Computed values

PET-OMat-S+D3(BJ) (machine-learned potential) gives CH3N3O2Se (space group P-1) (at p = 6 GPa) (remark: without LO-TO splitting) a highest optical phonon frequency at Γ of 3153 1/cm.
r2SCAN predicts that Sc6C3N2 (space group R-3m) has a C44 of 70.33 GPa, a ν (Hill average) of 0.330, a longitudinal sound velocity v_l (polycrystalline) of 7.539 km s⁻¹, a transverse acoustic velocity v_T in polycrystalline form of 3.796 km s⁻¹ and a Debye temperature from elastic constants of 510.4 K.
MACE-MPA-0 (machine-learned potential) gives the niobium iridium silicide NbIrSi (space group Imma) a bulk modulus K of 241 GPa.
r2SCAN predicts that Cs4KCuO2Te (space group P4/mmm) has an electron band mass of 0.48 m₀.
WC gives the chromium platinum boride Cr2PtB2 (space group Immm) (remark: not the ground state; doubtful) a density of states N(E) averaged over approximately E_F ± 0.2 eV of 0.749 states/eV per atom.
HSE06 gives the nickel lead chloride NiPbCl6 (space group R-3) a calculated lowest direct bandgap of 1.589 eV.
SevenNet-0 (machine-learned potential) gives YF3 (yttrium trifluoride) (space group P6_3/mmc) a mean atomic volume of 12 Å3/atom. When YF3 (Pnma) is measured, the volume is 11.95 Å³/atom (diffraction).
PET-OMAD-S (machine-learned potential) gives Sn3Pb3STe5 (space group Cm) a lowest optical phonon frequency at Γ (imaginary shown as negative) of 25.01 1/cm.
PET-MAD-S 1.6 (machine-learned potential) predicts that intermetallic Fr3RbK2Bi2 (space group P3m1) (remark: without LO-TO splitting) has a highest optical phonon frequency at Γ of 108 1/cm.
PBEsol predicts that PbVS3 (space group Cmc21) (spins alternating (100) planes) has a mean atomic volume of 22 Å3/atom.
LDA gives the mercury beryllium telluride HgBe2Te3 (space group Imm2) a calculated energy gap of 1.2 eV.
LAK predicts that Hf3Fe (space group Pnma) (remark: doubtful: it includes the strain energy of another functional's geometry) has a structural energy difference relative to the Cmcm form of 38.38 meV/atom.
PBEsol gives intermetallic FeCoPt (space group P6_3/mmc) an atomic orbital magnetic moment (most magnetic element) of 0.057 μB, a ν (Hill average) of 0.304, a longitudinal sound velocity v_l (polycrystalline) of 5.284 km s⁻¹, a transverse acoustic velocity v_T in polycrystalline form of 2.802 km s⁻¹ and a Debye temperature from elastic constants of 402.2 K.
r2SCAN predicts that Ru3CoAgAl4 (space group Fmm2) has a mean atomic volume of 14 Å3/atom.
HSE06 predicts that the lithium lead iodide Li2PbI4 (space group Imma) has an electron band mass of 0.20 m₀.
PBEsol gives intermetallic Ag3In2 (space group P-3m1) an E_f of 0.0 eV per atom.
rVV10 gives PdTe2Br6 (space group P-1) a bulk modulus K of 15 GPa.
r2SCAN gives intermetallic YPd2Al (space group P6_3/mmc) ((0001)-plane biaxial strain: +1%) a density of states N(E) averaged over approximately E_F ± 0.2 eV of 0.545 states/eV per atom, a strain energy per atom of 2.086 meV/atom and a mean in-plane stress (negative in compression) of 1.876 GPa.
PBEsol predicts that the calcium tin selenide CaSn4Se5 (space group R-3m) (under +3.6% shear between [0001] and [11-20]) has a strain energy per atom of 5.178 meV/atom and a stress in shear of 1.742 GPa.
mTASK predicts that the palladium nickel fluoride PdNiF6 (space group R-3) (moments aligned ↑↑↓↓) has a largest single-site spin moment (m_max) of 1.778 μB.
r2SCAN+rVV10 predicts that intermetallic RuZn4Cd2 (space group I4/mmm) has a calculated energy gap of 0.0 eV.
r2SCAN gives Ag2SiS3 (space group P2_1/c) (under uniaxial strain of +1% in the [010] direction) a maximum distance from Si to its first-shell neighbors of 2.180 angstrom and a ⟨ε_⊥⟩ of -0.391 %.
PBEsol predicts that ilmenite-type magnesium metasilicate (under uniaxial strain of -3% in the [1-100] direction) has a calculated energy gap of 6.1 eV. In the lab, unstrained MgSiO3 (enstatite, Pbca) shows a band gap of 8.8 eV (300 K, normal-incidence specular reflectance).
PET-MAD-S 1.6+D3(BJ) (machine-learned potential) gives SrMgZnF6 (space group P312) a mean atomic volume of 14 Å3/atom.
MACE-MPA-0 (machine-learned potential) gives intermetallic Ta6WMo5 (space group Immm) a polycrystalline shear modulus in the Voigt-Reuss-Hill approximation of 79.80 GPa, a Young's modulus (Voigt–Reuss–Hill average) of 218.3 GPa, a ν (Hill average) of 0.368, a longitudinal sound velocity v_l (polycrystalline) of 5.164 km s⁻¹, a transverse acoustic velocity v_T in polycrystalline form of 2.362 km s⁻¹ and a Debye temperature from elastic constants of 308.7 K.
LDA+U gives the yttrium manganese zirconium sulfide Y2MnZrS6 (space group R3) (up-up-down spin configuration) a largest single-site spin moment (m_max) of 4.264 μB and a ΔE vs. the calculation with initially parallel spins of -4.724 meV per Mn atom.
HSE06 gives intermetallic FeRh2Ga3 (space group P4/mmm) (same cell size and shape as FeRh2Al3) a calculated energy gap of 0.0 eV.
r2SCAN predicts that Fe2Co2Pd3 (space group R3m) has an E_f of 0.0 eV per atom.
PBEsol gives intermetallic CoPtNi2Ag4 (space group I4mm) a lowest optical phonon frequency at Γ (imaginary shown as negative) of 94.11 1/cm.
PBEsol gives MgSnSTe (space group Amm2) a density ρ of 4.843 g/cm^3, a mean NN distance of 2.657 angstrom, a unit-cell edge length a of 5.608 angstrom, a cell length b of 5.982 angstrom, a unit-cell parameter c of 6.187 angstrom and an average nearest-neighbor distance at the 6-coordinate Sn site of 2.963 angstrom.
r2SCAN predicts that eta-AuSn4 (space group Ccce) (under +1.8% shear between [001] and [100]) has a density of states N(E) averaged over approximately E_F ± 0.2 eV of 0.407 states/eV per atom, a strain energy per atom of 0.812 meV/atom and a stress in shear of 0.553 GPa.
B1WC gives As2O3 (diarsenic trioxide) (space group P6_3mc) (at p = 12 GPa) a calculated energy gap of 2.3 eV. Measurements on As2O3 (monoclinic, P21/c) at ambient pressure find a band gap of 4.0 eV.